When NaSrP (sodium strontium phosphide) (Pnma) is calculated with HSE06, the theoretical bandgap is 2.1 eV. When CaVN2 (R-3m) is calculated with r2SCAN, the theoretical bandgap is 0.0 eV. When NiSO3·5H2O (P1) is calculated with r2SCAN+rVV10, the theoretical bandgap is 3.2 eV. When Tl5Si2 (thallium silicide) (P-3m1) is calculated with r2SCAN, the theoretical bandgap is 0.0 eV. When PbOs2O6 (lead osmium oxide) (P-31m) is calculated with HSE06, the theoretical bandgap is 2.2 eV. We ran r2SCAN+rVV10 on Ge2WSe7 (C2) and found that its theoretical bandgap is 0.8 eV. We ran r2SCAN+rVV10 on In2Ge2Te5 (P-3m1) and found that its theoretical bandgap is 0.3 eV. When Cu3MgSi4O12 (P21/m) is calculated with r2SCAN+U, the theoretical bandgap is 2.7 eV. When Sc4ZrN2 (Imm2) is calculated with r2SCAN, the theoretical bandgap is 0.0 eV. When Bi4O7 (P-1) is measured, the band gap is 1.82 eV (powder, UV-vis diffuse reflectance). When Bi4O7 (bismuth oxide) (Cmcm) is calculated with G0W0 with spin-orbit coupling, the theoretical bandgap is 1.6 eV. We ran r2SCAN+rVV10 on Au2SnMoS6 (gold tin molybdenum sulfide) (P-1) and found that its theoretical bandgap is 0.5 eV. We ran r2SCAN+rVV10 on SnMoSe5 (tin molybdenum selenide) (P3m1) and found that its theoretical bandgap is 0.0 eV. When the Ca-Ru-In compound Ca2RuIn (R3m) is calculated with r2SCAN, the theoretical bandgap is 0.0 eV. We ran r2SCAN on aluminum titanate (C2/c) and found that its theoretical bandgap is 2.6 eV. We ran r2SCAN+rVV10 on Al2TiTe5 (aluminum titanium telluride) (P3m1) and found that its theoretical bandgap is 0.0 eV. When MgAlON (Pca21) is calculated with HSE06, the theoretical bandgap is 4.3 eV.